DFT results

1. ScMo5 [C2/m], at 6 GPa: MACE-MPA-0 (machine-learned potential) mean atomic volume 16.0 Å3/atom
2. Y3AgZn2 [P-3m1, No. 164]: SOGGA average DOS within approximately ±0.2 eV of the Fermi level 1.004 states/eV per atom
3. Ca2FeO2F2 [I4/mmm]: DFT (PBEsol) net spin moment 0.38 μ_B/atom
4. Sc3IrGaAl2Ge2 [Amm2, No. 38]: PET-OMat-S (machine-learned potential) lowest zone-centre optic mode frequency (negative when imaginary) 116.4 cm⁻¹
5. VPtSi [P63/mmc, No. 194]: DFT (PBEsol) formation enthalpy -0.61 eV per atom
6. SrNa2SiS3Se [P1, No. 1], keeping the SrAg2SiS3Se lattice: DFT (PBEsol) lowest zone-centre optic mode frequency (negative when imaginary) 60.64 cm⁻¹
7. BaB2HfO6 [R-3, No. 148], +2% [11-20] uniaxial strain: rev-vdW-DF2 calculated min. direct gap 4.672 eV
8. strontium dioxide [Cmcm, No. 63], +2% equibiaxial strain in (001): r2SCAN meta-GGA (remark: without LO-TO splitting) ω_max(Γ) 870 cm⁻¹ [lab value: unstrained SrO2 (I4/mmm): highest zone-centre phonon 865 cm⁻¹ (powder, Raman)]